Task: estimate the rev-vdW-DF2 result for Ga₂InB₃N₆ (P-62m) (remark: doubtful: it relaxed to a cell whose proportions differ from the given one's by over 8%).
Answer: V/N 13.5 A^3/atom

Q: What does DFT-HSE06 give for rhombohedral LaGaO₃ (4.5 GPa)?
A: The V/N is 11.5 A^3/atom.
Experimentally, LaGaO3 (R-3c) at ambient pressure has a volume of 11.91 Å³/atom (diffraction).

Q: What does rVV10 give for ZrTaSnS6 (Cm)?
A: The V/N is 22.6 A^3/atom.

Q: What does PET-MAD-S 1.6 (machine-learned potential) give for PtAg (R-3m) (7.5 GPa)?
A: The V/N is 15.4 A^3/atom.

Q: What does r2SCAN+D3(BJ)-ATM+SOC give for MgCdRh₈Zn₄Ge₂ (I4/mmm)?
A: The V/N is 13.8 A^3/atom.

Task: estimate the DFT-PBEsol result for MoAu4 (C2/m).
Answer: V/N 16.7 A^3/atom

Task: estimate the rev-vdW-DF2 result for Sn₃HfS₃Se₅ (P3m1) (under biaxial strain of +2% in the (0001) plane).
Answer: V/N 25.3 A^3/atom

Task: estimate the DFT-PBEsol result for Hf₅TaVC₃ (P3m1).
Answer: V/N 15.5 A^3/atom